Calculated properties

Experimentally, LaGaO3 (Pnma) has a volume of 11.74 Å³/atom (diffraction). When LaGaO3 (P6_3/mmc, no. 194) is calculated with PBEsol, the V/N is 14.0 Å³/atom.
We ran r²SCAN+D3(BJ) on ordered Mg0.6Zn0.4O (C2/m, no. 12) (-0.75% isotropic strain within the (010) plane) and found that its V/N is 9.2 Å³/atom.
Experimentally, MgS (Fm-3m) has a volume of 17.61 Å³/atom (diffraction). When MgS (R3m) is calculated with PBEsol, the V/N is 22.6 Å³/atom.
When YbCo2Ge2 (I4/mmm, no. 139) is calculated with rev-vdW-DF2, the V/N is 15.8 Å³/atom.
When GaAl2BSb4 (R3m) is calculated with HSE12, the V/N is 26.2 Å³/atom.
We ran HSE06 on Cd3Se2Te (P3m1) and found that its V/N is 31.0 Å³/atom.
When ZrNbSn2Sb2 (P4mm, no. 99) is calculated with rev-vdW-DF2, the V/N is 22.9 Å³/atom.
We ran LDA on TaIrRhIn (I-4m2, no. 119) and found that its V/N is 15.6 Å³/atom.
When ordered Ge1.5Si1.5C (Pmm2, no. 25) is calculated with HISS, the V/N is 15.5 Å³/atom.
We ran HISS on Sc2CoIn (P4/mmm, no. 123) (-1.5% isotropic strain within the (100) plane) and found that its V/N is 19.3 Å³/atom.
When Mg3Hf3Ni5Pd (Cmm2) is calculated with SOGGA, the V/N is 15.3 Å³/atom.
When Ti2CoGa (F-43m, no. 216) is calculated with PBEsol, the V/N is 13.7 Å³/atom.